Ni4InSn7 intermetallic [Amm2] by r2SCAN+rVV10 => cell volume per atom 18.4 Å^3/atom
Cd3ZnSTe3 [R3m], -1.5% biaxial strain in the (11-20) plane by DFT (r2SCAN) => cell volume per atom 30.4 Å^3/atom
ordered Ga0.2Al0.8Sb [Cm] by PET-OMat-S+D3(BJ) (machine-learned potential) => cell volume per atom 29.1 Å^3/atom
Ru2CuAl3 intermetallic [P4/mmm] by WC => cell volume per atom 13.2 Å^3/atom
hafnium zinc nitride (Hf2ZnN) [R-3m], (0001) biaxial strain, ε = +2.4% by optB86b-vdW => cell volume per atom 15.8 Å^3/atom
Sn2Ge2STe3 [R3m] by DFT (r2SCAN) => cell volume per atom 28.7 Å^3/atom
HfSeH2 [Pmn2_1], -1% [100] uniaxial strain by PET-OMAD-S (machine-learned potential) => cell volume per atom 11.5 Å^3/atom
calcium tin selenide (Ca3SnSe4) [P4/mmm], (001) biaxial strain, ε = -2.4% by hybrid DFT (HSE06) => cell volume per atom 25.6 Å^3/atom
Cs2Rb3AgO2Te [Pmm2] by DFT (r2SCAN) => cell volume per atom 36.3 Å^3/atom
AgGaGeSe4 [I-4], +2.4% uniaxial strain along [100] by ωB97X => cell volume per atom 26.5 Å^3/atom
Hf3N4 [C2/m], -0.75% biaxial strain in the (001) plane by DFT (r2SCAN) => cell volume per atom 13.0 Å^3/atom; vs measured: unstrained Hf3N4 (I-43d): volume 10.75 Å³/atom (diffraction)
yttrium lutetium aluminum oxide (Y2LuAlO) [P4/mmm], under an applied pressure of 15 GPa by DFT (r2SCAN) => cell volume per atom 18.0 Å^3/atom
lanthanum indium copper silicide (La2InCuSi2) [P-6m2] by hybrid DFT (HSE06) => cell volume per atom 23.6 Å^3/atom
ZrTaV10 [C2/m] by DFT (r2SCAN) => cell volume per atom 14.5 Å^3/atom
MgH2CdO2Cl2 [P3m1] by MACE-MPA-0 (machine-learned potential) => cell volume per atom 14.7 Å^3/atom
strontium lithium telluride (SrLi2Te2) [I4/mmm] by DFT (r2SCAN) => cell volume per atom 26.9 Å^3/atom
rubidium cadmium aluminum bromide (RbCdAlBr6) [P312] by r2SCAN-L => cell volume per atom 34.2 Å^3/atom
beryllium zinc lead nitride (BeZnPb2N4) [I-4] by PET-MAD-S 1.6+D3(BJ) (machine-learned potential) => cell volume per atom 13.1 Å^3/atom
GeSi6C [P3m1], (0001) biaxial strain, ε = +1.5% by hybrid DFT (HSE06) => cell volume per atom 18.3 Å^3/atom
InBiO4 [Cmmm], +1.5% biaxial strain in the (001) plane by vdW-DF3-opt1 => cell volume per atom 13.9 Å^3/atom
fluorite-type CoSi2 [Fm-3m] by DFT (LDA) => cell volume per atom 12.3 Å^3/atom; vs measured: volume 12.87 Å³/atom (diffraction)
zinc oxide [R3m] by PBEsol+D3 => cell volume per atom 11.6 Å^3/atom; vs measured: ZnO (P63mc): volume 11.80 Å³/atom (diffraction)
rock-salt hafnium nitride [Fm-3m] by DFT-PBEsol => cell volume per atom 11.3 Å^3/atom; vs measured: volume 11.53 Å³/atom (diffraction)
1T-niobium disulfide by BEEF-vdW => cell volume per atom 21.0 Å^3/atom